First-principles data

We ran HSE06 hybrid DFT on cubic Si4GeC3 (P-43m) ((001) biaxial strain, ε = -0.8%) and found that its volume is 12 Å³ per atom.

When monoclinic In2Ga2S3Se (Cm) ((100) biaxial strain, ε = +3%) is calculated with HSE06+D3(BJ), the volume is 25 Å³ per atom.

When tetragonal CuHg2GaS4 (I-4) is calculated with r²SCAN+D3(BJ)-ATM, the volume is 22 Å³ per atom.

When monoclinic SrCa4CdSe6 (C2/m) is calculated with DFT (PBEsol), the volume is 26 Å³ per atom.

When tetragonal CaPdAl6 (P4/mmm) is calculated with HSE06 hybrid DFT, the volume is 19 Å³ per atom.

When Mg2TeSe (Pmc21) is calculated with r2SCAN meta-GGA, the volume is 30 Å³ per atom.

We ran r²SCAN+D3(BJ) on monoclinic Al4TeSe2S (Pm) and found that its volume is 26 Å³ per atom.

When HgAl2 (Fm-3m) is calculated with HSE06 hybrid DFT, the volume is 20 Å³ per atom.

We ran AM05 on antiperovskite Sr3SnO (under uniaxial strain of +1.6% in the [001] direction) and found that its volume is 27 Å³ per atom.

We ran DFT (PBEsol) on Ir2CuAl6 (P-3m1) and found that its volume is 16 Å³ per atom.

When monoclinic InGa3P2Sb2 (C2) is calculated with MACE-MPA-0 (machine-learned potential), the volume is 26 Å³ per atom.

We ran AM05 on rhombohedral Cd3HgSb4As4 (R3m) and found that its volume is 25 Å³ per atom.

We ran HSE06 hybrid DFT on Ta5W (P-3m1) (at 16 GPa) and found that its volume is 17 Å³ per atom.

When hexagonal RuRh (P-6m2) is calculated with DFT (PBEsol), the volume is 13 Å³ per atom.

We ran PET-OMat-S+D3(BJ) (machine-learned potential) on triclinic WMoSe2S2 (P1) and found that its volume is 19 Å³ per atom.

We ran DFT (PBEsol) on monoclinic Si (P2_1/m) (under 2 GPa pressure) and found that its volume is 20 Å³ per atom. Experiment gives Si (Fd-3m) at ambient pressure a volume of 20.02 Å³/atom (300 K, diffraction).

When tetragonal Ti3Ni2Ga (P4/mmm) is calculated with SOGGA11, the volume is 15 Å³ per atom.

We ran PET-OMat-S (machine-learned potential) on 2H-YCuO2 (P6_3/mmc) ((10-10) biaxial strain, ε = -0.8%) and found that its volume is 15 Å³ per atom.

When hexagonal LaCuO2 (P6_3/mmc) ((0001) biaxial strain, ε = +0.5%) is calculated with PBEsol+D3(BJ), the volume is 17 Å³ per atom. In the lab, unstrained LaCuO2 (R-3m) shows a volume of 18.10 Å³/atom (diffraction).

We ran r2SCAN meta-GGA on Nb2Cr3Mo (R-3m) and found that its volume is 15 Å³ per atom.

We ran DFT (PBEsol) on Ag3BiS2Te2 (C2) and found that its volume is 28 Å³ per atom.

When orthorhombic BaRhCoAs2 (F222) is calculated with SOGGA, the volume is 19 Å³ per atom.

We ran r2SCAN meta-GGA on ZrGeO4 (Cmmm) and found that its volume is 11 Å³ per atom. In experiments on ZrGeO4 (I41/a), the volume is 10.41 Å³/atom (diffraction).

We ran DFT (PBEsol) on triclinic ordered Sr0.5Ca0.5Sb2 (P-1) and found that its volume is 29 Å³ per atom.

We ran DFT (PBEsol) on antifluorite K2Te (under uniaxial strain of +4.5% in the [001] direction) and found that its volume is 45 Å³ per atom. Experimentally, unstrained K2Te (Fm-3m) has a volume of 45.15 Å³/atom (diffraction).

When rhombohedral CsGaC2S6 (R-3) is calculated with DFT (PBEsol), the volume is 24 Å³ per atom.

We ran r2SCAN meta-GGA on rhombohedral B5Bi2As2Sb (R3m) ((0001) biaxial strain, ε = +2%) and found that its volume is 18 Å³ per atom.

When AlNbO4 (Pnc2) (+0.8% uniaxial strain along [100]) is calculated with DFT-LDA, the volume is 10 Å³ per atom.

When rhombohedral ordered Cd0.6Mg0.4Se (R3m) is calculated with PET-OMat-S+D3(BJ) (machine-learned potential), the volume is 28 Å³ per atom.

When cubic LiRh2Ge (Fm-3m) is calculated with HSE06 hybrid DFT, the volume is 12 Å³ per atom.

When tetragonal Rb2Cd2F4BrCl (I4mm) (under 2 GPa pressure) is calculated with DFT (PBEsol), the volume is 21 Å³ per atom.

We ran HSE06 hybrid DFT on VIr3 (Pm-3m) and found that its volume is 14 Å³ per atom. In experiments on VIr3 (Pm-3m), the volume is 13.83 Å³/atom (diffraction).